DFT results

Compound; Space group; Theory; Remark; Result; observed
SrAs₂S₄; P1; HSE06 with spin-orbit coupling where it matters, over all directions; -; mean electron effective mass 0.39 electron masses; -
TiV6Mo5; Cmmm; r2SCAN+rVV10; the magnetic order is undecided; "largest atomic moment 0.37 μB; magnetisation 0.10 T; size of the spin polarisation at Fermi level 11 %; lead of parallel spins over the best other order 3 meV per magnetic atom"; -
Ta2CN; P4/mmm; r²SCAN; -; volume 10.9 Å³ per atom; -
tetragonal GeO₂; -; HSE06; -; "electronic permittivity 3.83; lowest optical vibration at Γ 173 cm⁻¹; highest vibration at Γ, with the longitudinal shift 866 cm⁻¹"; electronic permittivity = 4.4 (along c)